Mg2GeZnO4 (space group R3m) | WC | formation energy: -1.98 eV per atom
Cd2SSe (space group R3m) | PBEsol (remark: without LO-TO splitting) | highest zone-center phonon frequency: 263 cm⁻¹
ZrTaN2 (space group P4/mmm) | LDA | density of states within about 0.2 eV of the Fermi level: 0.393 states/eV per atom
ordered HfS0.5SeTe0.5, 2D sheet, biaxial in-plane strain ε = -0.8% | PBEsol (remark: doubtful) | density of states within about 0.2 eV of the Fermi level: 0.131 states/eV per atom
CdZn2S2Te (space group Imm2) | PBE | mean electron effective mass: 0.10 electron masses
sodium plumbite (Na2PbO2) (space group P212121) | PBEsol | formation energy: -1.27 eV per atom
MgZn3O4 (space group Pm), at 4 GPa | GW (G₀W₀@PBE) | computed smallest direct gap: 2.557 eV [experiment: Mg0.25Zn0.75O (alloy, wurtzite, P63mc): band gap = 3.8 eV (film, 300 K, optical absorption)]
Al4SbP3 (space group P-43m) | GW (G₀W₀@PBE) | computed band gap: 1.15 eV
NiAs-type CrTe (space group P63/mmc), +2% uniaxial strain along [11-20], other dimensions held | WC | density of states within about 0.2 eV of the Fermi level: 0.469 states/eV per atom | mean Fermi velocity: 3.799 10⁵ m/s | spin polarisation near the Fermi level: 67.13 % | largest spin moment on one atom: 3.765 μB [experiment: unstrained CrTe (NiAs type, P63/mmc): ordered moment = 2.45 μB (for Cr)]
cuprite (cuprous oxide) | GLLB-SC | mean electron effective mass: 0.76 electron masses [experiment: electron mass = 0.99 m_e (cuprite, polaron mass, before polaron correction)]
Zn2SSe (space group P3m1), +1.5% uniaxial strain along [11-20] | PBE | energy relative to the unstrained cell: 1.040 meV/atom | uniaxial stress, positive in tension: 1.164 GPa
K3ScCl6 (space group Fm-3m) | r2SCAN | formation energy: -2.29 eV per atom
HgTe (space group P3221), at 1 GPa | rev-vdW-DF2 | volume: 31.0 Å³ per atom [experiment: HgTe (F-43m) at ambient pressure: volume = 33.50 Å³/atom (diffraction)]
HfS3 (space group P21/m), +4.5% biaxial strain in the (001) plane | PBE+D3(BJ) | energy relative to the unstrained cell: 34.18 meV/atom | mean in-plane stress, positive in tension: 5.814 GPa
InAuS3 (space group Cc) | PBEsol | computed smallest direct gap: 1.489 eV
Ge5Si3C2 (space group R3m), +1.5% biaxial strain in the (0001) plane | PBE | computed band gap: 0.00 eV
PbZn4Te5 (space group R3m) | PBEsol | formation energy: -0.32 eV per atom
NaLaS2 (space group R-3m) | SevenNet-0+D3(BJ) (machine-learned potential) | volume: 24.5 Å³ per atom
CuAu-type In0.5Ga0.5As | HSE06 | computed band gap: 0.71 eV [experiment: In0.5Ga0.5As (alloy, F-43m): band gap = 0.75 eV]
ordered Cs0.5Rb0.5PbBr3 (space group P4/mmm) | PBE | mean electron effective mass: 0.23 electron masses
manganese selenide (MnSe) (space group Cmc21) | r2SCAN | largest spin moment on one atom: 4.266 μB
CrNO4 (space group Cmcm) | SevenNet-0 (machine-learned potential) (remark: doubtful: it relaxed to a cell whose proportions differ from the given one's by over 8%) | lowest optical phonon at the zone centre (negative if imaginary): 108.6 cm⁻¹
PbGe (space group F-43m), same cell size and shape as SnGe | PBE | mean distance to the nearest neighbour: 2.691 Å | mean distance from the Pb site to its 4 nearest neighbours: 2.691 Å
Ti2Si (space group Fd-3m) | WC | density of states within about 0.4 eV of the Fermi level: 0.874 states/eV per atom